Crystal & Symmetry & System & Theory & Calculated energy gap [eV] & measured \\
\hline
Cu1 Lu1 S1 Se2 Sr1 & Cmc2_1, orthorhombic & - & r²SCAN & 1.42 & - \\
SnPbTi2O6 & P4mm & - & GGA-PBEsol & 1.07 & - \\
Ba2MgIn3 & Cm & - & HSE12s+SOC & 0.00 & - \\
Lu3 P6 Y1 Zr2 & Amm2, orthorhombic & (010) biaxial strain, ε = +1.5% & GGA-PBEsol & 0.00 & - \\
A15 V3Sn & Pm-3n, cubic & (001) biaxial strain, ε = -0.5% & HSE & 0.00 & unstrained V3Sn (Pm-3n): band gap 0 eV (a metal, no gap) \\
In6 P5 Sb1 & C222, orthorhombic & lattice fixed to that of In6P5As & HSE & 1.12 & In6 P5 Sb1 (alloy, F-43m): band gap 1.03 eV (film, 10 K, fit to optical absorption spectrum) \\
C1 Nb1 Ti1 & I4_1md, tetragonal & lattice fixed to that of TiVC & r²SCAN & 0.00 & - \\
Co2 N1 & Pnnm, orthorhombic & +2.4% (001) biaxial strain, out-of-plane dimension fixed & HSE & 0.00 & - \\
CdSiP2 & I-42d & - & LDA & 1.24 & band gap 2.2 eV \\
Bi3 Hf4 Sb1 Zn4 & I4mm, tetragonal & - & BEEF-vdW & 0.00 & - \\
Bi4 Cl1 I3 Te4 & Cm, monoclinic & - & HSE06+D3(BJ) & 1.64 & - \\
Cd3SeSTe & C2221 & - & revPBE0 & 2.06 & - \\
rock-salt HfN & Fm-3m & +2.4% uniaxial strain along [111], other dimensions held & HISS+SOC & 0.00 & unstrained HfN (Fm-3m): band gap 0 eV (a metal, no gap) \\
Ca2 O7 V2 & C2/m, monoclinic & - & GGA-PBEsol & 3.15 & Ca2 O7 V2 (P-1): band gap 2.67 eV (powder, UV-visible absorption edge) \\
Hg3SbS4 & P-43m & - & LDA+SOC & 0.00 & - \\
Co1 Pt3 & Pm-3m, cubic & - & LDA & 0.00 & - \\
Ca2 N2 Sr1 & P-3m1, trigonal & - & r2SCAN+rVV10 & 2.08 & - \\
Ag1 Ni1 Ti2 & P4/mmm, tetragonal & lattice fixed to that of Sc2NiAg & HSE & 0.00 & - \\
La4Pd2Zn2BC & I4/mmm & +2.4% uniaxial strain along [100] & N12-SX & 0.00 & - \\
In4BAs3Sb2 & R3m & - & BLYP & 0.00 & - \\
tetragonal Pt2Si & - & +2% strain applied along the [001] axis & HSE & 0.00 & - \\
Al4 As1 P2 Sb1 & Amm2, orthorhombic & (001) biaxial strain, ε = -1.5% & HSE & 0.86 & - \\
ordered Ba0.25Ca0.75O & Cmmm, orthorhombic & - & TM & 2.65 & - \\
Ba1 In2 Sc1 & P4/mmm, tetragonal & - & vdW-DF-cx & 0.00 & - \\
Ga2 Ir2 Mg1 Y1 & P-3m1, trigonal & - & HSE12s & 0.00 & - \\
ordered Mo0.5W0.5Au5 & C2/m, monoclinic & - & GGA-PBEsol & 0.00 & - \\
Al3 In3 P2 Sb4 & P3m1, trigonal & at 6 GPa & HISS & 0.65 & - \\
Mg2AgZn2Hg & C2/m & +0.75% biaxial strain in the (001) plane & r²SCAN & 0.00 & - \\
Al1 Li1 O8 Te2 & C2/m, monoclinic & lattice fixed to that of LiAlSe2O8 & r2SCANh & 2.85 & - \\
Ag4 In1 Se8 Y3 & C2/m, monoclinic & - & r²SCAN & 0.88 & - \\
FrCs3Br4 & Cmmm & -2.25% biaxial strain in the (010) plane & DD-RSH-CAM & 7.44 & - \\
Ag1 Hf2 Ni1 & Fm-3m, cubic & - & PBEsol+DMFT & 0.00 & - \\